Simulation summary

BCV3 (Cmcm); r²SCAN; formation energy: -0.59 eV per atom
SrCuAlS3 (Cmcm); r2SCAN+rVV10; formation energy: -1.34 eV per atom
FeGeMn8 (I41/amd); r²SCAN; formation energy: -0.04 eV per atom
BeH2B2O5 (C2); r2SCAN0; formation energy: -2.16 eV per atom
Cs2NaCeBr6 (Fm-3m); r2SCAN+rVV10; formation energy: -2.08 eV per atom
Ca2HgO3 (R-3m); r²SCAN; formation energy: -2.34 eV per atom
BaPb2O3 (Cm); rev-vdW-DF2; formation energy: -1.66 eV per atom
Cs5AuTe2 (Cmcm); GGA-PBE; formation energy: -0.78 eV per atom
Ga4NiPt2 (P4/mmm); r²SCAN; formation energy: -0.45 eV per atom
AlF4Na (Cmcm); r2SCAN+rVV10; formation energy: -3.64 eV per atom
CuGeIr (Fdd2); r²SCAN; formation energy: -0.06 eV per atom
BaGe2Ru2 (I4/mmm); GGA-PBE; formation energy: -0.44 eV per atom
AsTe2Tl (I41md); r2SCAN+rVV10; formation energy: -0.12 eV per atom
AlCsF5Li (P-6m2); r²SCAN; formation energy: -3.44 eV per atom
AgF6V (R-3); r2SCAN+rVV10; formation energy: -2.56 eV per atom
EuGaNaS3 (C2/m); r²SCAN; formation energy: -1.48 eV per atom
Cu2K3O4 (Cmcm); r²SCAN; formation energy: -1.21 eV per atom
Y5Mg3 (P4/mmm); GGA-PBE; formation energy: -0.07 eV per atom
AgCrF5 (C2/c); r²SCAN; formation energy: -2.31 eV per atom
KCuTiS3 (Cmcm); GGA-PBE; formation energy: -1.11 eV per atom
InTi6S8 (P-6); r²SCAN; formation energy: -1.54 eV per atom
BMo (I41/amd); r²SCAN; formation energy: -0.52 eV per atom [experiment: formation enthalpy -104 kJ/mol (at 298 K)]
Cl2FeI4Th (C2/c); r2SCAN+U; formation energy: -1.34 eV per atom
CoO4Sr2 (P21); r2SCAN+U; formation energy: -2.19 eV per atom